manganese mononitride (space group P63/mmc) by r2SCAN meta-GGA (remark: not the ground state; doubtful: it includes the strain energy of another functional's geometry) -> total energy per atom referenced to the wurtzite (B4) structure -150.8 meV per atom
chromic bromide, two-dimensional (2D) nanosheet by PW91 -> calculated energy band gap 1.56 eV
yttrium triiodide (space group P-31m) by DFT-LDA -> calculated energy band gap 2.46 eV
tetragonal trizinc diphosphide, (001) biaxial strain, ε∥ = +2%, ε⊥ = 0 by PET-OMat-S+D3(BJ) (machine-learned potential) -> strain energy 7.110 meV per atom, average of the two in-plane principal stresses (tension taken as positive) 2.990 GPa
brunogeierite (GeFe2O4) by r2SCAN meta-GGA -> mean density of states in a window of roughly ±0.4 eV centred on EF 0.380 states/eV per atom, near-EF spin polarization -98.49 %, maximum local spin moment 3.631 μB [lab value: ordered moment = 4.05 μB (for Fe, the largest amplitude of a modulated moment, at 1.8 K, by neutron diffraction, on a powder)]
GeBi2Se2Te2, two-dimensional (2D) nanosheet by DFT-LDA (remark: doubtful) -> electron affinity 5.18 eV
BiAgO2 (space group Pmc21) by DFT (PBE) -> distance from Ag to its farthest first-shell neighbor 2.572 angstrom
WTeMo2O12 (space group I4mm), biaxially strained by +2% in the (001) plane by DFT (PBE) -> effective mass of electrons 0.36 m_e
Al8Ni4Co3Rh (space group P4/mmm), +2.4% [001] uniaxial strain by DFT (PBE) -> calculated energy band gap 0.00 eV
SnNbS4 (space group P-6m2) by optB88-vdW (remark: without LO-TO splitting) -> top zone-centre optical mode 364 cm^-1
Li2NaF3 (space group P2/m), biaxially strained by +0.5% in the (010) plane by DFT (PBEsol) -> V/N 9.7 Å^3/atom
CoRhLu (space group Imma) by r2SCAN meta-GGA (remark: doubtful: it includes the strain energy of another functional's geometry) -> formation energy -0.55 eV atom⁻¹
ZnMgO2 (space group P3m1) by HSE06@PBE -> calculated minimum direct band gap 3.583 eV [lab value: ZnMgO2 (alloy, P63mc): band gap = 4.5 eV (film)]
ZrTaVSi6 (space group P2) by DFT (PBE) -> formation energy -0.48 eV atom⁻¹
Mo2VC3 (space group P-6m2) by SevenNet-l3i5 (machine-learned potential) (remark: without LO-TO splitting) -> top zone-centre optical mode 746 cm^-1
InBiO2Te (space group I4mm) by AM05 -> mean density of states in a window of roughly ±0.2 eV centred on EF 0.180 states/eV per atom
low quartz (silicon(IV) oxide) by DFT-LDA -> total energy with respect to the C2221 structure -29.09 meV per atom
B2NP (space group P3m1), biaxially strained by -1% in the (11-20) plane by DFT (PBE) -> V/N 8.7 Å^3/atom
ZnCs3Cl5 (space group I4/mcm), -1.5% [110] uniaxial strain by DFT (PBEsol) (remark: doubtful) -> harmonic mean of the directional hole effective masses 2.063 m_e
La2NiSiO6 (space group P4/mmm), at 3 GPa by DFT (PBEsol) (remark: not the ground state) -> mean density of states in a window of roughly ±0.2 eV centred on EF 0.154 states/eV per atom, near-EF spin polarization -57.95 %, maximum local spin moment 0.410 μB
Ge2Ga2Te5 (space group P-3m1), -1% biaxial strain in the (0001) plane by rev-vdW-DF2 (remark: doubtful) -> mean density of states in a window of roughly ±0.2 eV centred on EF 0.398 states/eV per atom, strain energy 1.475 meV per atom
TaW3Se6Te2 (space group P-6m2) by MACE-MPA-0 (machine-learned potential) (remark: doubtful: it includes the strain energy of another functional's geometry) -> formation energy -0.50 eV atom⁻¹
cubic perovskite calcium zirconium trioxide, pressurized to 1.5 GPa by DFT (PBEsol) -> V/N 13.6 Å^3/atom [lab value: CaZrO3 (Pm-3m) at ambient pressure: volume = 12.99 Å³/atom (diffraction)]
HfZrPb2O6 (space group P4mm) by DFT (PBE) -> effective mass of electrons 0.33 m_e
In2Cu (space group Fm-3m), at 20 GPa by DFT (PBEsol) -> lattice constant a 5.896 angstrom, density ρ 9.499 g cm⁻³, mean nearest-neighbour distance 2.553 angstrom, mean distance between the indium site and the 4 closest atoms 2.553 angstrom
zinc-blende cadmium monosulfide, biaxially strained by +3% in the (111) plane by DFT (PBE) -> min. optical phonon freq. at Γ (imag. as negative) 197.8 cm^-1
L12 Ni3Mn (space group Pm-3m) by MS2 -> net magnetization 1.38 Bohr magnetons per atom [lab value: saturation moment per atom = 1.02 μB (atomically ordered)]
Sn2CdMgO6 (space group Cm), -1% [100] uniaxial strain by r2SCAN meta-GGA (remark: doubtful) -> harmonic mean of the directional hole effective masses 4.580 m_e
BiSb3Te6, two-dimensional (2D) nanosheet, biaxially strained in plane by +1.5% by DFT (PBEsol) -> ionization potential 5.13 eV
SnZn2GeO6 (space group R3) by r2SCAN meta-GGA -> calculated energy band gap 2.02 eV
ZnPdMg (space group Imma) by SevenNet-l3i5 (machine-learned potential) -> min. optical phonon freq. at Γ (imag. as negative) 43.03 cm^-1
β-trisilicon tetranitride (space group P63/m), +0.5% [0001] uniaxial strain by PBE0@PBE -> calculated minimum direct band gap 6.604 eV [lab value: unstrained Si3N4 (cubic spinel, Fd-3m): band gap = 4.8 eV (powder, soft X-ray absorption and emission spectroscopy)]